Computed values

Compound & Space group & measured & Method & Volume [Å³/atom] \\
\hline
O₆Sr₂TiW & Fm3̄m & - & r²SCAN & 12.3 \\
CsCuPSe₂Te & P2₁/c & - & r²SCAN & 31.9 \\
wolframite-type InNbO₄ & - & volume = 11.96 Å³/atom (diffraction) & r²SCAN & 12.1 \\
Ta3Ge & Cmcm & - & r²SCAN & 17.4 \\
B₂Ba₃O₁₂Ti₃ & P6̄2m & volume = 13.03 Å³/atom (diffraction) & r²SCAN & 12.8 \\
Ca6BiSbN2 & Fm-3m & - & r2SCAN+rVV10 & 22.8 \\
Ag₃As₄CsHg₂Se₁₂Sn & P4̄2c & - & r2SCAN+rVV10 & 31.1 \\
GeIrRhTeZr₂ & Pmm2 & - & r²SCAN & 20.1 \\